Calculations on the (11-20) surface plane of SSe2TeZn4 (space group P3m1, #156) (8.2 Å slab) with GGA-PBE yield an ionization potential of 5.57 eV.

Calculations on the (111) surface plane of fluorite-type F2Pb (3.4 Å slab) with r²SCAN yield an ionization potential of 6.92 eV.

Calculations on the (11-20) surface plane of PbSSnTe (space group R3m, #160) (6.5 Å slab) with GGA-PBEsol yield an ionization potential of 4.41 eV.

Calculations on the (110) surface plane of InP (12.5 Å slab) with DFT-LDA yield an ionization potential of 5.22 eV. Measurements on it find an ionisation energy of 5.68 eV (single crystal, (110) face, photoelectric threshold).

Calculations on the (11-20) surface of O3-NaScO2 (space group R-3m) (9.4 Å film) with DFT-LDA yield an ionization potential of 4.89 eV.

With HSE, we obtain for a neutral sulfur-on-selenium antisite (S_Se) in a sheet of SSeW (36-site supercell) (remark: doubtful) an ionization potential of 5.58 eV.

With GGA-PBE, we obtain for a thin film exposing the (110) face of TeZn (t ≈ 9 Å, outermost Te atoms replaced with Se) an ionization potential of 5.43 eV.

With rev-vdW-DF2, we obtain for a 2D slab of BN (space group Fmm2, #42) (3L) an ionization potential of 5.88 eV.

With TPSS, we obtain for the (11-20) surface plane of AlGaIn2N4 (space group P3m1, #156) (8.4 Å slab) an ionization potential of 5.27 eV.

Calculations on a 2D slab of Hf3S9SeZr2 (space group Cm, #8) (1-layer) with DFT-LDA yield an ionization potential of 6.31 eV.

With HSE06@PBE, we obtain for the (001) surface plane of anatase-type O2Zr (8.1 Å slab) an ionization potential of 7.15 eV.

Calculations on a sheet of 1T-HfSe2 (space group P-3m1) (4 layers) with r²SCAN yield an ionization potential of 5.78 eV.

Calculations on the (110) surface plane of NaCl-type HLi (12.6 Å slab) with GGA-PBEsol yield an ionization potential of 4.19 eV.

Calculations on a 2D slab of rhombohedral S2W (4L) with DFT-LDA (remark: doubtful) yield an ionization potential of 5.14 eV. In experiments on S2W (R3m), the ionisation energy is 5.74 eV (film, 1 layer).

Calculations on a 2D slab of PtS2 (space group P-3m1, #164) (3L) with r²SCAN yield an ionization potential of 5.62 eV.

With r²SCAN, we obtain for the (001) surface plane of scheelite-type AsO4Y (5.6 Å slab) an ionization potential of 7.72 eV.

With r²SCAN+rVV10, we obtain for the (001) surface of rock-salt MgS (space group Fm-3m) (13.1 Å film) an ionization potential of 5.81 eV.

With HSE, we obtain for a thin film exposing the (110) face of SrTe (t ≈ 9 Å, outermost Sr atoms replaced with Zn) an ionization potential of 6.15 eV.

With HSE03, we obtain for a sheet of Y2Se3 (space group R-3m) (3 layers) an ionization potential of 6.86 eV.

Calculations on a 2D slab of Br2CdCl2Mg (space group Cm, #8) (3L) with HSE (remark: doubtful) yield an ionization potential of 8.05 eV.

With PBE0@PBE, we obtain for the (10-10) surface of wurtzite CdTe (space group P63mc) (12.1 Å film) an ionization potential of 6.12 eV. Experiment gives CdTe (F-43m) an ionisation energy of 5.9 eV (photoemission threshold).

With GGA-PBE, we obtain for a 2D slab of Pb4SSe3 an ionization potential of 4.46 eV.

Calculations on the (100) surface plane of HfO4Sn (space group Cmmm, #65) (10.2 Å slab) with HSE06@PBE yield an ionization potential of 8.49 eV.

Calculations on a sheet of brucite MgH2O2 (space group P-3m1) (5 layers) with r²SCAN+D4 yield an ionization potential of 4.73 eV.

Calculations on the (010) surface of TiSiN2O (space group Cc) (11.6 Å film) with DFT-LDA yield an ionization potential of 5.52 eV.

With HSEsol, we obtain for the (010) surface of InTe (space group C2/m) (8.8 Å film) an ionization potential of 5.37 eV.

With PBE0@PBE, we obtain for a thin film exposing the (110) face of GaN (with a thickness of about 11 Å) an ionization potential of 7.01 eV.

Calculations on a 2D slab of O4SSn with SCAN yield an ionization potential of 8.34 eV.

With r²SCAN, we obtain for the (010) surface plane of γ-AlH3 (11.1 Å slab) an ionization potential of 6.55 eV.

Calculations on the (110) surface plane of GeSnTe2 (space group P4/mmm, #123) (12.2 Å slab) with WC yield an ionization potential of 4.27 eV.

With r²SCAN+D4, we obtain for a 2D slab of BiITe (space group P63mc, #186) (2L) (remark: doubtful) an ionization potential of 5.36 eV.

Calculations on a 2D slab of HSi3 with WC yield an ionization potential of 4.83 eV.